Calculated properties

ordered Mg0.25Zn0.75S (space group I-42m, #121) / HSE06 / calculated least direct gap: 3.56 eV / density: 3.51 g/cm³ / energy above competing phases: 13 meV/atom [measured: Mg0.25Zn0.75S (alloy, P63mc): band gap 3.95 eV (film, 300 K, optical transmission)]
NdLiSb2 (space group P4/nmm, #129) / r2SCAN / volume: 25.8 Å³/atom
Pd3Mg2Sb (space group P-3m1, #164), (11-20) facet / r2SCAN / surface energy: 0.90 J/m2
wurtzite-derived Mg2SbN3 / HSE06 / lattice thermal conductivity along a at 300 K by the Boltzmann equation in HSE06: 38.11 W/(m K) / lattice thermal conductivity along b at 300 K by the Boltzmann equation in HSE06: 38.92 W/(m K) / lattice thermal conductivity along c at 300 K by the Boltzmann equation in HSE06: 48.22 W/(m K) / free path beyond which half of the heat is carried at 300 K by the Boltzmann equation in HSE06: 296.9 nm / mean lattice thermal conductivity with one isotope of each element at 300 K by the Boltzmann equation in HSE06: 43.22 W/(m K) / share of the heat-carrying phonons' scattering that is by four-phonon collisions at 300 K by the Boltzmann equation in HSE06: 2.2 %
NaLiTe (space group Pnma) / r2SCAN / electronic permittivity by r2SCAN: 4.91
ScAlO3 (space group P63cm), wavelength: 193, thickness: 2000, diameter: 50, bias: 3, gap: HSE06, bands: semilocal / HSE06, without spin-orbit coupling / calculated band gap in the photodiode: 6.35 eV
diindium pentatelluride (space group C2/c, #15) / r2SCAN, over all directions / electron effective mass: 0.65 m_e
MnMgTe2 (space group P-4m2, #115) / Boltzmann equation in r2SCAN+rVV10 / share of the lattice thermal conductivity that is tunnelling between modes at 300 K by the Boltzmann equation in r2SCAN: 0.00 % / mean width of the phonons, as a share of their frequency, at 300 K by the Boltzmann equation in r2SCAN: 1.00 %
TaTiLuO6 (space group P2_1/c, #14) / r2SCAN / calculated band gap: 3.89 eV
InSc2O (space group P6_3/mmc, #194), temperature: 300, mass of: O, mass: 45.0 / Boltzmann equation in r2SCAN, with O's mass set to 45 (remark: without scattering by electrons; metallic, and in good metals electrons carry most of the heat; the lattice part leaves out scattering by electrons, so may be too high) / mean lattice thermal conductivity at 300 K by the Boltzmann equation in r2SCAN, with one element's mass changed: 9.37 W/(m K) / lattice thermal conductivity in its best direction at 300 K by the Boltzmann equation in r2SCAN, with one element's mass changed: 10.94 W/(m K) / lattice thermal conductivity in its worst direction at 300 K by the Boltzmann equation in r2SCAN, with one element's mass changed: 6.21 W/(m K) / ratio of the best direction's lattice thermal conductivity to the worst's at 300 K by the Boltzmann equation in r2SCAN, with one element's mass changed: 1.76 / mean lattice thermal conductivity with one isotope of each element at 300 K by the Boltzmann equation in r2SCAN, with one element's mass changed: 9.39 W/(m K) / lattice thermal conductivity along a at 300 K by the Boltzmann equation in r2SCAN, with one element's mass changed: 10.94 W/(m K)
L12 TiPd3 (space group Pm-3m) / r2SCAN / formation energy: -0.65 eV/atom [measured: TiPd3 (P63/mmc): formation enthalpy -260 kJ/mol (powder, direct synthesis calorimetry)]
Sc6Fe2Hg (space group Immm) / r2SCAN (remark: with spin-orbit coupling) / energy above competing phases: 62 meV/atom
Ta3Ba2RbO10 (space group P4/mmm, #123) / r2SCANh / calculated band gap: 3.32 eV
Zr5Te6 (space group P-3m1, #164), (10-10) facet / r2SCAN / work function: 4.21 eV
MnTi2O4 (space group Fd-3m), double counting: following, kelvin: 600 / r2SCAN+DMFT at 600 K / magnetic ions' share of the states at the poorer edge of the gap by DMFT, taken as 0 if there is no gap or a wide band sets it: 0.00 %
Hf3GeC2 (space group P63/mmc), (10-10) surface / r2SCAN / work function: 3.81 eV
SnZnK2Te4 (space group I-42m, #121) / r2SCAN+rVV10 / shear modulus: 14 GPa / Young's modulus: 35 GPa
Ir2TiAl (space group I4/mmm) / r2SCAN / shear modulus: 132 GPa / Young's modulus: 338 GPa
Al2Te4O11 (space group P2_1/c, #14), (101) facet, alternate slab termination / r2SCAN / surface energy: 0.61 J/m2
In5IrSr (space group P4/mmm, #123), (101) facet / r2SCAN / surface energy: 0.82 J/m2
Pd2AsTe (space group P-6m2, #187), start: PBEsol / G0W0 from PBEsol / lifetime of electrons at 2 eV by G0W0 from PBEsol: 4.9 fs / inelastic mean free path of electrons at 2 eV by G0W0 from PBEsol: 2.8 nm / lifetime of holes at 2 eV by G0W0 from PBEsol: 7.8 fs / inelastic mean free path of holes at 2 eV by G0W0 from PBEsol: 2.1 nm / inelastic mean free path of electrons at 5 eV by G0W0 from PBEsol: 2.1 nm
elemental lead (space group Fm-3m, #225) / r2SCAN+rVV10, with independent particles / film's extinction coefficient k at 193 nm: 1.75 / film's refractive index n at 193 nm: 0.18 / thickness for an optical density of 3 at 193 nm: 70 nm
Sr3Si4 (space group C2/c), start: r²SCAN / G0W0 from r2SCAN / lifetime of electrons at 2 eV by G0W0: 4.0 fs / inelastic mean free path of electrons at 2 eV by G0W0: 1.7 nm / lifetime of holes at 2 eV by G0W0: 5.5 fs / inelastic mean free path of holes at 2 eV by G0W0: 1.3 nm / inelastic mean free path of electrons at 5 eV by G0W0: 0.6 nm
Ir4Ca3Ge4 (space group I-43m, #217), (110) facet / r2SCAN / surface energy: 1.32 J/m2